Computed values

| Compound | Symmetry | Case | measured | Functional | Remark | Result |
|---|---|---|---|---|---|---|
| AlGaPt2Sr | I-4m2 | - | - | MACE-MPA-0 (machine-learned potential) | - | bulk modulus 81 GPa |
| tetragonal scheelite bismuth vanadate | - | +1% (001) biaxial strain | unstrained BiVO4 (Pbcn): volume 13.46 Å³/atom (diffraction) | MACE-MPA-0 (machine-learned potential) | - | volume 13.3 Å³ per atom |
| ordered Ga0.2Al0.8N | Imm2 | - | - | DFT (PBEsol) | without LO-TO splitting | top optical phonon 776 cm⁻¹ |
| AsB3In2P4 | R3m | - | - | PET-OMat-S (machine-learned potential) | - | volume 16.7 Å³ per atom |
| Sr2MnSnO6 | I4/m | -2.4% biaxial strain in the (001) plane | - | WC | - | calculated band gap 0.94 eV |
| BaMnGa2Ge | P4/mmm | - | - | N12 | - | lowest optical phonon at the zone centre (negative if imaginary) 102.3 cm⁻¹ |
| cobalt digermanide | Cmce | +0.75% (001) biaxial strain | - | hybrid DFT (HSE06) | - | volume 14.0 Å³ per atom |
| C2V | P6/mmm | at the lattice parameters of VB2 | - | DFT (PBEsol) | - | net moment 0.00 μB per atom |
| Sr2ZnPbTe4 | P2/m | - | - | PET-OMAD-S (machine-learned potential) | without LO-TO splitting | top optical phonon 146 cm⁻¹ |
| CsNaPRb | P6_3mc | - | - | DFT (LDA) | - | highest zone-centre vibration of the computed cell 180.6 cm⁻¹; energy of mixing from Rb2NaP and Cs2NaP in the P63/mmc structure 6.996 meV/atom |
| AlN5Sc2Y2 | R-3m | - | - | MGGAC | - | mean electron mass 0.30 electron masses |
| AlGaN2 | P4/nmm | 4 + 4 superlattice | - | DFT (PBEsol) | - | volume 8.9 Å³ per atom |
| CdHg2ZnTeS3 | Amm2 | +2.25% shear strain between [010] and [001] | - | PET-MAD-S 1.6 (machine-learned potential) | - | energy relative to the unstrained cell 1.145 meV/atom; shear stress 0.603 GPa |
| AgAuGeTe4Zn | I-4 | at the lattice parameters of AgAuCdGeTe4 | - | hybrid DFT (HSE06) | - | calculated band gap 0.29 eV |
| O7Sb2Zn2 | C2/m | - | - | PBEsol+D3(BJ) | - | hole mass (harmonic mean over directions) 2.653 m_e |
| ordered Sc0.5Al0.5N | P4/mmm | at 8 gigapascals | - | hybrid DFT (HSE06) | - | calculated smallest direct gap 1.739 eV |